Computed values

GGA-PBE gives BaTiO3 (Amm2) (+4.5% uniaxial strain along [100]) a distance from Ti to its farthest first-shell neighbor of 2.175 Å and an average transverse strain of -1.715 %.
EAM (force field) gives intermetallic NiAgCu$_{2}$ (P2) (+4.5% equibiaxial strain in (001)) a volume of 13.9 Å³ per atom.
WC predicts that Sr$_{2}$HfSnO$_{6}$ (strontium hafnium tin oxide) (I4/m) has a volume of 13.5 Å³ per atom.
PET-OMat-S (machine-learned potential) predicts that germanium monosulfide (GeS) (R3m) (-0.75% equibiaxial strain in (0001)) (remark: doubtful: it relaxed to a cell whose proportions differ from the given one's by over 8%) has a volume of 21.1 Å³ per atom. In experiments on unstrained GeS (Pnma), the volume is 20.48 Å³/atom (diffraction).
GGA-PBEsol gives SrCd$_{2}$F$_{6}$ (strontium cadmium fluoride) (P$\bar{3}$m1) (remark: doubtful) a harmonic average of the effective mass of holes over crystal directions of 4.290 m_0.
GGA-PBE predicts that Sn4PbSi3 (Pmm2) has a volume of 30.4 Å³ per atom.
HSE06@PBE predicts that zinc-blende SiGe (F$\bar{4}$3m) (biaxially strained by +1.6% in the (001) plane, cell otherwise fixed) has a computed minimum direct band gap of 2.050 eV.
EAM (force field) predicts that intermetallic Fe$_{5}$Co$_{4}$Ni (Cmmm) (biaxially strained by +2.4% in the (001) plane, cell otherwise fixed) has a strain energy per atom of 14.33 meV/atom and a direction-averaged in-plane stress σ$_{ip}$ (positive for tension) of 8.056 GPa.
PET-OMat-S (machine-learned potential) predicts that intermetallic NaGa$_{4}$ (I4/mmm) (+0.5% [001] uniaxial strain) has a lowest ω$_{opt}$(Γ) (< 0 if imaginary) of 55.69 cm⁻¹.
r²SCAN predicts that a sheet of GaSbSeTe2 (remark: doubtful) has an ionization potential (IP) of 4.80 eV.
GGA-PBEsol predicts that ScAl$_{3}$O$_{6}$ (scandium aluminum oxide) (P$\bar{3}$m1) has a harmonic average of the effective mass of holes over crystal directions of 0.814 m_0.
GGA-PBEsol gives NdZn$_{2}$Si$_{2}$ (neodymium zinc silicide) (I4/mmm) a near-Fermi-level density of states (DOS, window half-width ≈ 0.2 eV) of 1.466 states/eV per atom, a spin polarization around the Fermi energy of 70.19 % and a largest on-site spin moment of 3.117 Bohr magnetons.
LDA predicts that Sn$_{4}$S$_{3}$Se$_{5}$ (P3m1) has a volume of 22.8 Å³ per atom.
MEAM (force field) gives intermetallic Co$_{3}$Fe$_{2}$Ni (Pmm2) a G$_{Hill}$ of 68.44 GPa and a Young's modulus (Voigt–Reuss–Hill average) of 184.4 GPa.
GGA-PBE gives In4Al2P3As3 (Pmm2) (-1% biaxial strain in the (001) plane) a strain energy per atom of 1.403 meV/atom and a direction-averaged in-plane stress σ$_{ip}$ (positive for tension) of -0.906 GPa.
r²SCAN gives VRh2Sn (I4/mmm) (+0.5% biaxial strain in the (001) plane) a net spin moment of 0.48 Bohr magnetons per atom.
PBE+U gives NaNi2F6 (P42nm) a net spin moment of 0.00 Bohr magnetons per atom.
HSE06@PBE predicts that KBiO$_{2}$ (potassium bismuth oxide) (R$\bar{3}$m) has a computed energy gap of 1.86 eV.
PBE0 predicts that Hg$_{2}$TeS (P$\bar{4}$m2) (fixed Cd$_{2}$TeS cell) has a computed minimum direct band gap of 0.568 eV.
GGA-PBE gives hexagonal lanthanum oxysulfide (remark: without LO-TO splitting) a maximum zone-center phonon frequency (no LO-TO splitting) of 393 cm⁻¹.
LDA gives α-SnSe (Pnma) a G$_{Hill}$ of 22.39 GPa, a Young's modulus (Voigt–Reuss–Hill average) of 56.13 GPa and a Poisson's ratio ν$_{H}$ in the Hill approximation of 0.253. When it is measured, the shear modulus is 16 GPa (α), the Young's modulus is 26.4 GPa (ultrasonic pulse echo) and the Poisson's ratio is 0.22 (α).
PET-OMat-S (machine-learned potential) predicts that intermetallic TaNbRu$_{2}$ (P4/mmm) has a G$_{Hill}$ of 74.95 GPa, a Young's modulus (Voigt–Reuss–Hill average) of 202.4 GPa, a single-crystal elastic constant C11 of 355.3 GPa, a single-crystal elastic constant C12 of 148.7 GPa, a single-crystal elastic constant C13 of 177.3 GPa and a single-crystal elastic constant C33 of 310.7 GPa.
GGA-PBEsol gives wurtzite magnesium oxide (P6$_{3}$mc) (+3% equibiaxial strain in (11$\bar{2}$0)) a computed energy gap of 3.29 eV. Experimentally, unstrained MgO (rocksalt, Fm-3m) has a band gap of 7.5 eV (approximate value).
PET-OMAD-S (machine-learned potential) gives SnGe (tin germanide) (R$\bar{3}$m) a volume of 28.5 Å³ per atom.
GGA-PBEsol gives a 2D form of Hf$_{3}$S$_{2}$Se$_{2}$Te$_{2}$ (biaxial in-plane strain ε = +1%) an average distance from each atom to its closest neighbor of 2.617 Å, a vertical distance between the top and bottom atoms of 3.821 Å, a shortest Te nearest-neighbour distance of 2.869 Å and a distance from Te to its farthest first-shell neighbor of 2.891 Å.
GGA-PBE predicts that intermetallic RuCoNi (I4mm) (remark: doubtful) has a net spin moment of 0.42 Bohr magnetons per atom.
PET-OMat-S (machine-learned potential) predicts that AlAgCu2 (P-3m1) has a volume of 14.3 Å³ per atom.
GGA-PBEsol gives HfTi$_{3}$N$_{4}$ (hafnium titanium nitride) (C2/m) (+1.2% equibiaxial strain in (100)) a distance from Hf to its farthest first-shell neighbor of 2.274 Å and an out-of-plane strain ε$_{⊥}$ for the (100) orientation of -0.856 %.
HSE gives CsTlF3 (Fm-3m) a computed minimum direct band gap of 3.784 eV.
GGA-PBE predicts that PtSSe (P$\bar{1}$) (ordered P$\bar{1}$ structure with 54% unlike-atom pairs) has a near-Fermi-level density of states (DOS, window half-width ≈ 0.4 eV) of 0.198 states/eV per atom.
GFN1-xTB (tight binding) gives MgTi$_{4}$O$_{8}$ (magnesium titanium oxide) (R$\bar{3}$m) (+0.5% equibiaxial strain in (0001)) a near-Fermi-level density of states (DOS, window half-width ≈ 0.4 eV) of 0.643 states/eV per atom, a strain energy per atom of 0.374 meV/atom and a direction-averaged in-plane stress σ$_{ip}$ (positive for tension) of 1.189 GPa.
vdW-DF-cx gives C40 VSi2 (P6222) a computed energy gap of 0.00 eV. Experiment gives VSi2 (P6222) a band gap of 0 eV (a metal, no gap).